Benchmark for pyrite-type ZnSe2

Lattice constant a: expt.: 6.293 Å; 6.29 Å (pyrite, synthesized under high pressure) | calculated: PBE 6.354 Å; PBE+D3(BJ) 6.255 Å; PBEsol 6.237 Å; r2SCAN 6.308 Å